{"formula": "Mg2SSe", "sg": "Ima2", "xc": "DFT (LDA)", "calculated band gap [eV]": 2.7}
{"formula": "AlInSb2", "sg": "Cm", "case": "biaxial ε_∥ = -1.5%, (010) plane", "xc": "optB88-vdW", "calculated band gap [eV]": 0.6}
{"formula": "In3N2As", "sg": "Imm2", "case": "-1% biaxial strain in the (001) plane", "xc": "DFT-PBEsol", "calculated band gap [eV]": 0.0}
{"formula": "In3Sn", "sg": "Cmmm", "case": "+1.5% biaxial strain in (010), no Poisson relaxation", "xc": "DFT-r2SCAN", "calculated band gap [eV]": 0.0, "measured": "unstrained In3Sn (I4/mmm): band gap 0 eV (a metal, no gap)"}
{"formula": "S2W", "case": "isolated sheet, uniaxially strained in-plane by +1%, normal to a shortest lattice vector", "xc": "HSE06@PBE", "calculated band gap [eV]": 2.4}
{"formula": "Mg2O4Si", "sg": "P-3m1", "xc": "DFT-HSE06", "calculated band gap [eV]": 4.6, "measured": "Mg2O4Si (forsterite, Pnma): band gap 8.7 eV (300 K, normal-incidence specular reflectance)"}
{"formula": "Ge5Si7", "sg": "P3m1", "xc": "DFT-HSE06", "calculated band gap [eV]": 0.8}
{"formula": "CdP2", "sg": "I4_122", "xc": "DFT-PBEsol", "calculated band gap [eV]": 0.7, "measured": "CdP2 (P43212): band gap 2.02 eV (single crystal, 293 K)"}
{"formula": "S6Se2Sn3V", "sg": "P2/m", "case": "biaxial ε_∥ = -0.8%, (001) plane", "xc": "PBE+D3(BJ)", "calculated band gap [eV]": 0.0}
{"formula": "zinc-blende AlN", "xc": "DFT-HSE06", "calculated band gap [eV]": 4.5, "measured": "band gap 5.34 eV (zincblende)"}
{"formula": "B2InN3", "sg": "P3m1", "case": "-3.6% [0001] uniaxial strain, lateral dimensions fixed", "xc": "HSEsol", "calculated band gap [eV]": 1.4}
{"formula": "BiScSeTe2", "case": "isolated sheet, +1.2% uniaxial strain along the shortest lattice vector", "xc": "HSEsol", "calculated band gap [eV]": 1.2}
{"formula": "ClNPbZn", "sg": "P3m1", "xc": "PBE0", "calculated band gap [eV]": 2.8}
{"formula": "GeIn", "sg": "Pm-3m", "xc": "DFT-PBE", "calculated band gap [eV]": 0.0}
{"formula": "AlNbO4", "sg": "P-4m2", "case": "in the GaNbO4 lattice", "xc": "revPBE", "calculated band gap [eV]": 2.2}
{"formula": "Mo2SeTe3", "sg": "P3m1", "case": "[11-20] axis strained uniaxially by +1.5%", "xc": "PBE0", "calculated band gap [eV]": 1.6}
{"formula": "CHf2Mo2N3", "sg": "P-6m2", "case": "+3% [11-20] uniaxial strain, lateral dimensions fixed", "xc": "DFT-PBEsol", "calculated band gap [eV]": 0.0}
{"formula": "Pt8GeSi7", "sg": "Pm", "case": "-0.75% biaxial strain in the (010) plane", "xc": "DFT-PBEsol", "calculated band gap [eV]": 0.0}
{"formula": "Cu2GaInO4", "sg": "P-3m1", "xc": "HSEsol", "calculated band gap [eV]": 1.8}
{"formula": "GeO8Si3", "sg": "P2", "xc": "PBEsol+U", "calculated band gap [eV]": 4.1}
{"formula": "Ti4C3N", "sg": "Pm-3m", "xc": "DFT (LDA)", "calculated band gap [eV]": 0.0}
{"formula": "CdTe2Zn", "sg": "R3m", "xc": "HSE06@PBE", "calculated band gap [eV]": 1.5}
{"formula": "S2Se", "sg": "C2", "case": "ordered C2 structure with 67% unlike-atom pairs", "xc": "GW (G0W0@PBE)", "calculated band gap [eV]": 2.2}
{"formula": "S3SeW2", "sg": "P-3m1", "xc": "HSE06@PBE", "calculated band gap [eV]": 1.1}
{"formula": "AlAs", "xc": "HSE06@PBE", "calculated band gap [eV]": 2.1, "measured": "band gap 2.16 eV (approximate)"}
{"formula": "NbO8Ti2W", "sg": "Pm", "case": "biaxial ε_∥ = +3.6%, (100) plane", "xc": "DFT-PBE", "calculated band gap [eV]": 0.0}
{"formula": "GeS4Si", "sg": "I-4", "xc": "DFT-HSE06", "calculated band gap [eV]": 3.3}
{"formula": "As2Ga3P", "sg": "P3m1", "case": "[1-100]–[0001] shear strain: +1.12%", "xc": "DFT-PBEsol", "calculated band gap [eV]": 0.7}
{"formula": "CdSb-type SbZn", "case": "[100] axis strained uniaxially by -1%", "xc": "DFT-HSE06", "calculated band gap [eV]": 0.6, "measured": "unstrained SbZn (orthorhombic Pbca): band gap 0.53 eV"}
{"formula": "K6MnSe4", "sg": "P6_3mc", "case": "ferromagnetic", "xc": "DFT-PBE", "calculated band gap [eV]": 1.3}
{"formula": "Al3Sb3Zr10", "sg": "P-62m", "case": "biaxial ε_∥ = +2.4%, (0001) plane", "xc": "DFT-PBEsol", "calculated band gap [eV]": 0.0}
{"formula": "GeHf2Si3Zr2", "sg": "Pm", "xc": "DFT-PBE", "calculated band gap [eV]": 0.0}